[GGA-PBE] Ni3Fe [I4/mmm], (100) surface, 3.5 Å film: magnetic moment = 1.28 μB/atom
[rev-vdW-DF2] PbV₂O₆ [C2/m, no. 12]: average layer-to-layer distance = 8.887 Å
[GGA-PBEsol] T2-MgAl₂C₂, phosphorus at the carbon position (PC), dopant: P, 16.7%: lattice parameter along the a axis = 3.468 Å, c-axis length = 5.959 Å, average nearest-neighbor distance at the 4-coordinate dopant site = 2.386 Å, volumetric strain based on volume per atom = 9.036 %
[PBE+D3(BJ)] KI, (001) surface slab, ca. 10 Å thick, outermost potassium exchanged for rubidium: EA = 1.40 eV
[LDA] InSb, (110)-oriented surface, 13.7 Å thick film: EA = 4.18 eV; vs experimental value: electron affinity = 4.59 eV (single crystal, (110) face, photoelectric threshold minus gap)
[GGA-PBE] KMg₄AsO₃ [P-6m2, no. 187]: volume = 18.1 Å^3/atom
[GGA-PBEsol] Ti₂TaNbNi₄Al₈ [Fmm2, no. 42]: volume = 14.2 Å^3/atom
[GGA-PBEsol] rock-salt TiN [Fm-3m], (110) surface, 4.5 Å film: surface energy σ = 3.14 J m⁻²
[LDA] ZnAl2Se4 [I-4]: K_0 = 48 GPa; vs experimental value: bulk modulus = 43.7 GPa (defect chalcopyrite, second-order Birch-Murnaghan fit, high-pressure X-ray diffraction)
[PBE+D3(BJ)] TaMoS₂Se₂ [P-6m2, no. 187]: lattice parameter along the a axis = 3.290 Å, c-axis length = 12.31 Å
[GGA-PBE] BaSe2 [C2/c], (010) surface, 4.8 Å film: IP = 5.19 eV
[r²SCAN] Li₂Ga₂SeS₃ [Cm, no. 8] (remark: doubtful: it includes the strain energy of another functional's geometry): E_mix (ref. LiGaS₂ and LiGaSe₂, both R3m) = 28.54 meV/atom
[PET-OMAD-S (machine-learned potential)] TiCu [Pnma, no. 62] (remark: without LO-TO splitting): highest Γ-point phonon frequency = 291 cm⁻¹
[r²SCAN+rVV10] CoC₂N₂S₂ [C2/m, no. 12]: largest on-site spin moment = 0.906 Bohr magnetons; vs experimental value: ordered moment = 3.02 μB (for Co, at 1.5 K, by neutron diffraction, on a powder)
[GGA-PBE] α-Si₃N₄ [P31c, no. 159], carbon at the nitrogen position (CN) (site 4 of 4), 1 of 16 replaced: calculated max. energy gap near E_F = 3.071 eV, calculated HOMO-LUMO gap = 1.123 eV; vs experimental value: undoped Si3N4 (P31c): optical gap = 5.6 eV (powder, diffuse reflectance edge)
[GGA-PBEsol] InAl3N4 [P3m1], neutral Al vacancy (site 5 of 6), 48-atom cell (remark: doubtful: the moment doesn't fit the electron count, so bands are partly filled on this k-mesh): net spin magnetic moment per cell = 2.833 Bohr magnetons, largest on-site spin moment = 0.459 Bohr magnetons
[SCAN] CsRbH₂ [R-3m, no. 166]: calculated max. energy gap near E_F = 2.857 eV, calculated HOMO-LUMO gap = 2.857 eV
[PET-OMAD-S (machine-learned potential)] K2Ag8Te3Se3 [Pmm2], Rb substituting for K (19-fold site), 1 in 4: substitution energy E_sub = -0.02 eV
[GGA-PBE] Hf₂MnCo [P4/mmm, no. 123], (110)-oriented surface, 6.6 Å thick film (remark: doubtful): D(E) averaged from about 0.2 eV below to about 0.2 eV above E_F = 1.536 states/eV per atom
[GGA-PBEsol] Ga₂AlSbAs₂ [Imm2, no. 44], (010)-oriented surface, 8.3 Å thick film: avg. NN distance r_NN = 2.486 Å, film thickness t from the outermost nuclear positions = 6.834 Å, minimum atomic pair distance r_min = 2.437 Å
[GGA-PBEsol] TiVGe₄ [F222, no. 22], (110)-oriented surface, 8.5 Å thick film: vacuum work function = 4.10 eV
[GGA-PBEsol] KF, (110) surface slab, roughly 11 angstroms thick: lattice parameter along the a axis = 3.747 Å, lattice parameter b = 5.299 Å, avg. NN distance r_NN = 2.573 Å, thickness between the outermost atoms = 9.253 Å
[HSE06@PBE] Ga₂AlAs₃ [Imm2, no. 44], (010)-oriented surface, 12.2 Å thick film: IP = 5.45 eV
[GGA-PBE] chalcopyrite CuAlS₂: formation enthalpy = -0.82 eV per atom
[MACE-MPA-0 (machine-learned potential)] WMoRu₆ [P-6m2, no. 187], neutral tungsten on the ruthenium site (WRu) (site 2 of 2), 24-atom simulation cell, with respect to the elemental phases: E_f = 0.55 eV
[PBE+D3(BJ)] In₈Se₅S₃ [Cm, no. 8]: formation enthalpy = -0.53 eV per atom
[GGA-PBEsol] hexagonal Ni₃Sn, (0001)-oriented surface, 4.2 Å thick film: avg. NN distance r_NN = 2.470 Å, film thickness t from the outermost nuclear positions = 2.574 Å, minimum atomic pair distance r_min = 2.414 Å
[rev-vdW-DF2] orthorhombic GeS, freestanding sheet, thickness of 2 layers (remark: doubtful): hole conductivity effective mass (directional harmonic mean) = 1.390 m_e
[r²SCAN] PdNb2Se6, sheet: vacuum work function = 5.28 eV
[GGA-PBE] B1 BaSe, (110)-oriented surface, 9.4 Å thick film: avg. NN distance r_NN = 3.175 Å, film thickness t from the outermost nuclear positions = 6.898 Å, minimum atomic pair distance r_min = 3.161 Å
[PBE+D3(BJ)] GaAlPSb, (11-20) surface slab, thickness ≈ 8 Å, indices referred to the ordered cell, N substituted for the outermost Sb: calculated band gap E_g = 1.30 eV
[PW91] In₅Ga₂N₇ [R3m, no. 160], germanium at the indium position (GeIn) (site 5 of 5), dopant: Ge, 6.67%: calculated HOMO-LUMO gap = 0.000 eV